Computed values

Within GGA-PBE, GdPS [Pnma] is found to have a formation energy from the elements of -1.58 eV/atom. bismuth cobalt osmium oxide (Bi3CoOs3O13) [Cm, #8] was studied in r²SCAN, where its formation energy from the elements equals -1.19 eV/atom. Within r2SCAN+U, cesium silver nickel fluoride (Cs2AgNiF6) [Pmc21, #26] is found to have a formation energy from the elements of -2.33 eV/atom. Within r2SCAN+rVV10, HoScO2Br2 [Pmma, #51] is found to have a formation energy from the elements of -3.18 eV/atom. Within r²SCAN, scandium chromium silicide (Sc3Cr2Si3) [Cmcm, #63] is found to have a formation energy from the elements of -0.63 eV/atom. niobium vanadium oxide (NbVO4) [P212121, #19] was studied in HSE06+D3, where its formation energy from the elements equals -2.69 eV/atom. intermetallic CeIn [Pm-3m, #221] was studied in r²SCAN, where its formation energy from the elements equals -0.54 eV/atom. Within GGA-PBE, Zr5Ge2Te4 [R-3m, #166] is found to have a formation energy from the elements of -0.84 eV/atom. As measured, NiB (Cmcm) has a formation enthalpy of -46 kJ/mol (quoted from thermochemical reference data). NiB (nickel monoboride) [P63/mmc, #194] was studied in GGA-PBE, where its formation energy from the elements equals -0.11 eV/atom. strontium beryllium phosphide (Sr2BeP2) [Ibam, #72] was studied in LAK, where its formation energy from the elements equals -1.05 eV/atom. Within r2SCAN+U, cesium rubidium vanadium oxide (CsRbVO3) [Amm2, #38] is found to have a formation energy from the elements of -2.23 eV/atom. Within r²SCAN, thorium scandium antimonide (ThScSb) [I4/mmm, #139] is found to have a formation energy from the elements of -0.82 eV/atom.